Computed values

* Zr2CN4 (#164): r2SCANh+SOC average volume per atom 12.5 Å³/atom
* Ti2V2Ir (#139): HSE average volume per atom 14.3 Å³/atom
* LiI (P-3m1), +1% uniaxial strain along [1-100]: vdW-DF2 average volume per atom 34.7 Å³/atom [observed: unstrained LiI (Fm-3m): volume 27.00 Å³/atom (diffraction)]
* NbV2Al3 (#12): SCAN+rVV10 average volume per atom 14.8 Å³/atom
* FrLiMgTeSe (#20): GGA-PBEsol average volume per atom 30.7 Å³/atom
* Y3LuCo4 (#8), under 7.5 GPa: r²SCAN average volume per atom 18.1 Å³/atom
* Mg2GaSi (#38), -1.5% [100] uniaxial strain: DFT-LDA average volume per atom 18.3 Å³/atom
* Cd3HgZn2Te6 (P3m1), at 1 GPa: GGA-PBEsol average volume per atom 31.4 Å³/atom
* SrSnHgO2Br2 (#8): r²SCAN average volume per atom 23.1 Å³/atom
* B3AlAsSb3 (#160): r²SCAN average volume per atom 19.4 Å³/atom
* Mg4CuGa (#97), -3% biaxial strain parallel to (100): HSE average volume per atom 19.1 Å³/atom
* Ti4AlSn (#12): HSE12s average volume per atom 17.2 Å³/atom
* L12 Pt3Sn (#221), +1% biaxial strain parallel to (111): MACE-MPA-0 (machine-learned potential) average volume per atom 16.8 Å³/atom [observed: unstrained Pt3Sn (Pm-3m): volume 16.00 Å³/atom (diffraction)]
* Al2SnSe (#122): r²SCAN average volume per atom 26.9 Å³/atom
* Ba4Ag (#221): vdW-DF-C09 average volume per atom 49.6 Å³/atom
* Sc2InAlN4 (#166), +0.75% biaxial strain parallel to (0001): GGA-PBEsol average volume per atom 11.0 Å³/atom